formula  symmetry  system  method  result  observed
monoclinic Y2LaScS6  C2/m  -  SevenNet-0 (machine-learned potential)  formation energy per atom -2.03 eV per atom  -
C40 WAl2  -  at p = 2 GPa  DFT (r2SCAN)  lattice constant a 4.812 angstrom; lattice parameter c 6.733 angstrom; ρ_calc 8.774 g/cm³; nearest-neighbor distance averaged over all atoms 2.636 angstrom; d_min(Al–first shell) 2.636 angstrom; maximum first-shell Al–neighbour separation r_max 2.804 angstrom  WAl2 (P6422) at ambient pressure: a = 4.742, c = 6.606 Å (X-ray diffraction)
Mg3HgZn2S6  P1  P1 order with 50% unlike pairs  PET-MAD-S 1.6 (machine-learned potential)  bulk modulus B 63 GPa  -
tetragonal GdCo2Ge2  I4/mmm  under +3% shear between [001] and [100]  PBEsol+SOC  calculated bandgap 0.00 eV  -
Heusler UNi2In  -  biaxially strained by +2.4% in the (001) plane  DFT-PBEsol  DOS near EF (about ±0.2 eV) 1.562 states/eV per atom; ⟨vF⟩ 1.751 10⁵ m/s; elastic strain energy 14.40 meV per atom; ⟨σ∥⟩ (tension positive) 5.811 GPa  -
Y4FeRuCo2  Pm  -  DFT-PBEsol  DOS near EF (about ±0.2 eV) 0.977 states/eV per atom; spin polarization P close to the Fermi level -32.35 %; largest atomic spin magnetic moment 1.284 Bohr magnetons  -
rhombohedral Cs4CrGeBr12  R-3m  -3% uniaxial strain parallel to [0001]  DFT-PBEsol  mean transverse strain ε_trans 0.810 %  -
tetragonal Hf3VRh4  I4/mmm  -  PET-OMat-S (machine-learned potential)  G_VRH 45.33 GPa; Young's modulus (Voigt–Reuss–Hill average) 125.5 GPa; C11 236.1 GPa; C12 135.0 GPa; C13 165.0 GPa; C33 234.9 GPa  -